First-principles data

Formula  Symmetry  Case  expt.  Functional  Result
monoclinic ZrSnS2Se2  #6  -  -  PBE+D3(BJ)  lattice parameter a 5.938 Å; b 3.680 Å; unit-cell edge length c 6.568 Å; density ρ 4.998 g/cc; avg. NN distance rNN 2.581 Å; cell angle beta (conventional cell) 91.04 degrees
Gd2O3  -  (0001) film, about 12 Å thick  -  DFT (PBEsol)  lattice parameter a 3.702 Å; avg. NN distance rNN 2.298 Å; vertical height h between the lowest and highest atoms 10.00 Å
tetragonal Fe3Ni2  #123  -  -  DFT (PBE)  lattice parameter a 2.496 Å; unit-cell edge length c 18.29 Å
trigonal In6PAs3Sb2  #156  -  -  DFT (PBE)  lattice parameter a 4.438 Å; unit-cell edge length c 21.82 Å
trigonal MoCrC2  #164  -  -  DFT (PBEsol)  lattice parameter a 2.805 Å; unit-cell edge length c 5.430 Å
cubic TiRuTe  #216  Sb-on-Te substitution, 1 of 8 replaced  -  DFT (r2SCAN)  lattice parameter a 6.109 Å; ⟨dNN⟩ (dopant site, 4-fold coordination) 2.660 Å; ΔV/V (per-atom volumes) 0.155 %
YLuCl6  -  sheet  -  DFT (PBEsol)  lattice parameter a 6.767 Å; vertical height h between the lowest and highest atoms 2.950 Å
cubic tin monotelluride  -  Se-on-Te substitution, 1 of 16 replaced  -  DFT (PBEsol)  lattice parameter a 6.257 Å; ⟨dNN⟩ (dopant site, 6-fold coordination) 3.047 Å; ΔV/V (per-atom volumes) -0.951 %
B31 nickel monosilicide  -  Ti-on-Ni substitution, 1 of 16 replaced  -  DFT (PBE)  lattice parameter a 5.249 Å; b 3.322 Å; unit-cell edge length c 5.736 Å; ⟨dNN⟩ (dopant site, 10-fold coordination) 2.593 Å; ΔV/V (per-atom volumes) 2.348 %
orthorhombic MnCoPdNi  #25  -  -  DFT (PBE)  lattice parameter a 2.680 Å; b 3.613 Å; unit-cell edge length c 5.297 Å; density ρ 9.032 g/cc; avg. NN distance rNN 2.500 Å; smallest interatomic separation 2.453 Å
rhombohedral Ga3P3H2  #160  -  -  PBE+D3(BJ)  lattice parameter a 3.860 Å; unit-cell edge length c 32.07 Å; density ρ 3.661 g/cc; avg. NN distance rNN 1.887 Å; average interlayer distance d 10.69 Å
trigonal WMo3S4Te4  #156  -  -  rVV10  lattice parameter a 3.402 Å; unit-cell edge length c 26.63 Å
cubic CoAl3  #221  Ni-on-Co substitution, 25% Ni substitution  -  DFT (PBEsol)  lattice parameter a 3.772 Å; ⟨dNN⟩ (dopant site, 12-fold coordination) 2.676 Å; ΔV/V (per-atom volumes) 0.746 %
MgSnO2  P21/m  -  -  DFT (PBE)  lattice parameter a 5.107 Å; b 3.616 Å; unit-cell edge length c 7.608 Å; density ρ 4.276 g/cc; avg. NN distance rNN 2.054 Å; cell angle beta (conventional cell) 104.6 degrees
Zr3N4  I41/amd  -  -  DFT (PBE)  lattice parameter a 6.478 Å; unit-cell edge length c 9.161 Å
cubic MoSi  #198  -  -  DFT (r2SCAN)  lattice parameter a 4.860 Å
trigonal WMoSSe3  #156  Br-on-Se substitution (site 6 of 6), 1 of 18 replaced  -  rev-vdW-DF2  lattice parameter a 3.263 Å; unit-cell edge length c 25.78 Å; ⟨dNN⟩ (dopant site, 3-fold coordination) 2.650 Å; ΔV/V (per-atom volumes) -0.292 %
trigonal W3MoSSe7  #156  Re-on-W substitution (site 3 of 3), 1 of 9 replaced  -  PBE+D3(BJ)  lattice parameter a 3.254 Å; unit-cell edge length c 25.34 Å; ⟨dNN⟩ (dopant site, 6-fold coordination) 2.524 Å; ΔV/V (per-atom volumes) -0.747 %
trigonal In2GaPAs2  #156  -  -  DFT (PBE)  lattice parameter a 4.217 Å; unit-cell edge length c 10.39 Å; density ρ 4.985 g/cc; avg. NN distance rNN 2.557 Å; smallest interatomic separation 2.487 Å
orthorhombic CuSn4  #68  -  -  DFT (PBEsol)  lattice parameter a 6.290 Å; b 11.82 Å; unit-cell edge length c 6.280 Å; density ρ 7.661 g/cc; avg. NN distance rNN 2.754 Å; smallest interatomic separation 2.754 Å
TaMoS4  P-3m1  -  -  PBE+D3(BJ)  lattice parameter a 3.228 Å; unit-cell edge length c 24.04 Å
orthorhombic Mg2ZnO3  #71  -  -  DFT (PBEsol)  lattice parameter a 2.996 Å; b 4.229 Å; unit-cell edge length c 8.970 Å; density ρ 4.733 g/cc; avg. NN distance rNN 2.103 Å; smallest interatomic separation 2.098 Å
rhombohedral tetraboron carbide  -  -  a = 5.6, c = 12.12 Å (rhombohedral boron carbide, hexagonal axes, X-ray diffraction)  DFT (PBEsol)  lattice parameter a 5.619 Å; unit-cell edge length c 12.07 Å
Ti5Al2C3 MAX phase  -  Pb-on-Al substitution, 25% Pb substitution  -  DFT (r2SCAN)  lattice parameter a 3.099 Å; unit-cell edge length c 48.67 Å; ⟨dNN⟩ (dopant site, 12-fold coordination) 3.062 Å; ΔV/V (per-atom volumes) 2.513 %
trigonal AuCuSn2  #164  -  a = 4.26, c = 5.269 Å (single crystal, X-ray diffraction)  DFT (PBE)  lattice parameter a 4.310 Å; unit-cell edge length c 5.335 Å; density ρ 9.635 g/cc; avg. NN distance rNN 2.719 Å; smallest interatomic separation 2.668 Å
SrCeO3  P3m1  Ba substituting for Sr, 1 in 6  -  DFT (PBE)  lattice parameter a 3.877 Å; unit-cell edge length c 6.135 Å; ⟨dNN⟩ (dopant site, 7-fold coordination) 2.761 Å; ΔV/V (per-atom volumes) 1.906 %
HfTi5N6  P-1  Bi substituting for Ti (site 1 of 3), 1 in 15  -  DFT (r2SCAN)  lattice parameter a 3.077 Å; b 6.152 Å; unit-cell edge length c 6.881 Å; ⟨dNN⟩ (dopant site, 6-fold coordination) 2.316 Å; ΔV/V (per-atom volumes) 4.003 %
monoclinic TiPt2PdSi4  #6  Sb-on-Si substitution (site 1 of 4), 25% Sb substitution  -  DFT (r2SCAN)  lattice parameter a 5.633 Å; b 3.694 Å; unit-cell edge length c 6.415 Å; ⟨dNN⟩ (dopant site, 8-fold coordination) 2.793 Å; ΔV/V (per-atom volumes) 9.644 %
CdI2-type germanium(II) iodide  #164  Ga-on-Ge substitution, 1 of 9 replaced  -  rev-vdW-DF2  lattice parameter a 4.233 Å; unit-cell edge length c 6.892 Å; ⟨dNN⟩ (dopant site, 6-fold coordination) 3.012 Å; ΔV/V (per-atom volumes) -0.956 %
cubic AlGa3Sb4  #215  Ge-on-Ga substitution, 1 of 12 replaced  -  DFT (r2SCAN)  lattice parameter a 6.168 Å; ⟨dNN⟩ (dopant site, 4-fold coordination) 2.719 Å; ΔV/V (per-atom volumes) 0.964 %
monoclinic Hf2SSe2Te  #6  -  -  PBE+D3(BJ)  lattice parameter a 6.295 Å; b 3.726 Å; unit-cell edge length c 6.456 Å; density ρ 7.399 g/cc; avg. NN distance rNN 2.635 Å; cell angle beta (conventional cell) 90.72 degrees
rhombohedral GeBiSbTe4  #160  -  -  rVV10  lattice parameter a 4.392 Å; unit-cell edge length c 42.01 Å; density ρ 6.488 g/cc; avg. NN distance rNN 3.058 Å; average interlayer distance d 14.00 Å